Simulation summary

- Ca4SiGe (space group R-3m): r2SCAN bulk elastic modulus 39 GPa
- LaAuZnAl2 (space group I-4m2): BLYP formation energy -0.65 eV/atom
- inverse Heusler Fe2NiGa: LDA magnetization M 1.09 μB per atom [observed: saturation moment per atom 1.222 μB (inverse Heusler, Hg2CuTi type, SQUID magnetometry)]
- CaY4 (space group I4/m): r2SCAN (remark: doubtful) intrinsic resistivity at 300 K 122.3 uOhm cm
- vanadium ditelluride (VTe2) (space group R3m), same cell size and shape as TaTe2: rVV10 density of states within about 0.2 eV of the Fermi energy 0.482 states/eV per atom, Fermi velocity averaged over the Fermi surface 1.591 10⁵ m/s, degree of spin polarisation around E_F 4.68 %, largest local spin magnetic moment μ_spin 1.118 μ_B
- Ca8N2P2TeSe (space group Amm2): r2SCAN mean atomic volume 23.4 Å3/atom
- Pr2AlNiO6 (space group R-3): r2SCAN formation energy -3.03 eV/atom
- Mg4SnS5 (space group Immm): optB88-vdW hole effective mass m_h* harmonically averaged over directions 0.253 m₀
- TiAl3-type TaNi3, -1.2% equibiaxial strain in (100): HSE06 (remark: without LO-TO splitting) ω_max(Γ) 265 cm-1
- NaBaBO3 (space group C2/m): r2SCAN+D3(BJ) frequency of the lowest Γ-point optical mode (negative values denote imaginary frequencies) 82.96 cm-1, average electronic part of the relative permittivity 2.977, directionally averaged long-wavelength refractive index 1.726
- LaZn (space group Pm-3m), on the lattice of LuZn: LDA density of states within about 0.2 eV of the Fermi energy 0.864 states/eV per atom, Fermi velocity averaged over the Fermi surface 5.529 10⁵ m/s
- dinickel boride (Ni2B) (space group I4/mcm), -2% equibiaxial strain in (001): r2SCAN density of states within about 0.2 eV of the Fermi energy 0.530 states/eV per atom, elastic strain energy 11.22 meV atom⁻¹, direction-averaged in-plane stress σ_ip (positive for tension) -10.97 GPa